First-principles data

| compound | space group | theory | remark | result | expt. |
|---|---|---|---|---|---|
| beta-PtI2 | P21/c | optB88-vdW//rev-vdW-DF2 | not checked against measurements | ΔH_f (from solid Pt and I₂ gas) -0.44 eV/atom | - |
| monoclinic hafnium(IV) oxide | - | r2SCAN+rVV10//rev-vdW-DF2 | not checked against measurements | ΔH_f -3.87 eV/atom | formation enthalpy -3.9547 eV/atom (monoclinic, 298 K) |
| Th2S3-type dititanium trioxide | - | rev-vdW-DF2 | not checked against measurements | ΔH_f -3.09 eV/atom | Ti2O3 (trigonal, R-3c): formation enthalpy -1521 kJ/mol (298 K) |
| Ni3Si | Pm-3m | r2SCAN+rVV10 on rescaled r2SCAN geometries | - | ΔH_f -0.46 eV/atom | formation enthalpy -35.5 kcal/mol (298 K) |
| Zr₇P₄ | C2/m, #12 | RPBE//rev-vdW-DF2 | not checked against measurements | ΔH_f (from solid Zr and black phosphorus) -1.18 eV/atom | - |
| zinc(II) chloride (ZnCl₂) | P4₂/nmc, #137 | r2SCAN+rVV10//rev-vdW-DF2 | not checked against measurements; has imaginary modes | ΔH_f -1.43 eV/atom | ZnCl2 (ZnCl2 type): formation enthalpy -415 kJ/mol |
| L12 Al3Sc | Pm-3m | r2SCAN+rVV10//rev-vdW-DF2 in VASP | counts from a magnetic state of an element, which rev-vdW-DF2 finds nonmagnetic | ΔH_f -0.49 eV/atom | formation enthalpy -174 kJ/mol (L12 ordered cubic, 300 K) |
| D022 VAl3 | I4/mmm | RPBE//rev-vdW-DF2 | - | ΔH_f -0.28 eV/atom | formation enthalpy -111 kJ/mol (at 298 K, by calorimetry) |
| Pd₅B₂ | C2/c, #15 | rev-vdW-DF2 | not checked against measurements; counts from a falsely ferromagnetic state of an element | ΔH_f -0.26 eV/atom | formation enthalpy -179.3 kJ/mol (Mn5C2 type) |
| γ-Co₂Zn₁₁ | - | RPBE//rev-vdW-DF2 | not checked against measurements | ΔH_f -0.07 eV/atom | - |
| Ti5O9 | P-1 | r2SCAN+rVV10//rev-vdW-DF2 | not checked against measurements; open d shells are described poorly without a U; a lower electronic state may exist | ΔH_f -3.34 eV/atom | formation enthalpy -4319.5 kJ/mol, or -3.1978 eV/atom (298 K) |
| C54 TiSi2 | Fddd | optB88-vdW//rev-vdW-DF2 | - | ΔH_f -0.43 eV/atom | formation enthalpy -42.9 kcal/mol (298 K) |